Task: estimate the DD-PBE0 result for ordered Zr0.5Ti0.5O2 in #5.
Answer: calculated smallest direct gap 4.904 eV
In the lab, Zr0.5Ti0.5O2 (alloy, Pbcn) shows a band gap of 3.65 eV (diffuse reflectance at room temperature).

Task: estimate the GGA-PBEsol result for Ga5AlP4Sb2 in #25 (-0.75% biaxial strain in the (001) plane).
Answer: calculated smallest direct gap 0.330 eV

Task: estimate the r²SCAN+D3(BJ)-ATM result for ordered Cd0.75Zn0.25O in #215 (+0.5% biaxial strain in the (110) plane).
Answer: calculated smallest direct gap 0.190 eV
Experimentally, unstrained Cd0.75Zn0.25O (alloy, Fm-3m) has an optical gap of 2.8 eV.

Task: estimate the B3LYP result for ordered In0.75Ga0.25N in #121 (+1% biaxial strain in the (001) plane).
Answer: calculated smallest direct gap 1.252 eV